Task: estimate the r2SCAN result for Ag2MnGeTe4 [I-42m, No. 121].
Answer: largest atom-resolved magnetic moment 4.39 μ_B, saturation magnetisation μ_0M_s 0.00 T and energy of the lowest non-ferromagnetic order relative to the ferromagnetic state -13 meV per magnetic atom

Q: What does r2SCAN give for Y6BiO12 [R-3, No. 148]?
A: The mean atomic volume is 13.9 A^3/atom.

Task: estimate the r2SCAN result for BaCu4As2 [R-3m, No. 166].
Answer: mean atomic volume 17.9 A^3/atom
Experiment gives it a volume of 18.09 Å³/atom (diffraction).

Task: estimate the r2SCAN result for Bi3InO6 [R-3].
Answer: crystal density 8.41 g/cm^3, formation energy with respect to competing phases 59 meV atom⁻¹ and cohesive energy per atom 4.00 eV per atom

Task: estimate the Boltzmann equation in r2SCAN+U result for BaCu3O4 [Cmmm, No. 65].
Answer: coherence fraction κ_C/κ_L at room temperature (r2SCAN+U, BTE) 6.48 % and average frequency-normalised phonon broadening at room temperature from r2SCAN+U Boltzmann transport calculations 2.63 %

Q: What does r2SCAN give for Gd2Fe12P7 [Pm]?
A: The bulk modulus B is 123 GPa.

Task: estimate the r2SCAN result for the (130) surface of Cd4ZnTe5 [I-4].
Answer: E_surf 0.37 J/m²

Q: What does AMSET without the carriers' screening of phonons (r2SCAN's bands fitted to HSE06's, with spin-orbit coupling) give for Bi3ScSe6 [P21/m, No. 11]?
A: The thermoelectric power from AMSET for 10¹⁹ holes/cm³ at 600 K is 358 μV/K, the intrinsic hole–polar-phonon scattering rate at 600 K is 277.3 per ps, the polar optical phonon (POP) fraction of intrinsic hole scattering at 600 K is 93 %, the p-type power factor anisotropy at 600 K (AMSET, best-axis peak over worst-axis value at the same doping) is 1000 and the σ (p = 10¹⁹ cm⁻³, 600 K, AMSET) is 8 S/cm.

Q: What does Boltzmann equation in r2SCAN, with Li's mass set to 1 give for Li2MgCdP2 [I-42d, No. 122] (temperature: 300, mass of: Li, mass: 1.0)?
A: The share of κ_lat due to interband phonon tunnelling at room temperature (r2SCAN, Boltzmann equation, mass substitution on one element) is 2.63 %, the four-phonon contribution to the total scattering rate of heat-carrying phonons at room temperature with one element's mass modified (BTE, r2SCAN) is 6.6 %, the mean free path Λ_50 at which the normalized cumulative κ_lat reaches 0.5 (r²SCAN BTE, one element's mass modified, T = 300 K) is 201.0 nm, the BTE-calculated LTC along the a axis at room temperature using r2SCAN with one element assigned a different mass is 5.47 W m-1 K-1, the κ_L along b at room temperature (r2SCAN, phonon BTE, modified mass for one element) is 5.47 W m-1 K-1 and the phonon thermal conductivity in the c direction at room temperature from the BTE with r2SCAN force constants and one element assigned a different mass is 5.35 W m-1 K-1.

Task: estimate the r2SCAN+DMFT at 600 K with J = 1.1 eV and a fixed double counting result for MnOs [Pmma] (j: 1.1, double counting: fixed, bands: r2scan, kelvin: 600).
Answer: sensitivity of the electrical resistivity to a factor-of-ten decrease in the assumed scattering rate 6 %, DMFT power factor in the paramagnetic state at 600 K 0.0 μW/(cm K²) and electronic thermal conductivity κ_e in the paramagnetic state at 600 K from DMFT 16.8 W m-1 K-1

Q: What does r2SCAN+rVV10 give for Cs2S5 [P212121, No. 19]?
A: The heat of formation is -0.78 eV per atom.

Q: What does r2SCAN+U give for SrZnV(PO4)2 [P-1, No. 2]?
A: The net magnetization is 0.00 μ_B/atom.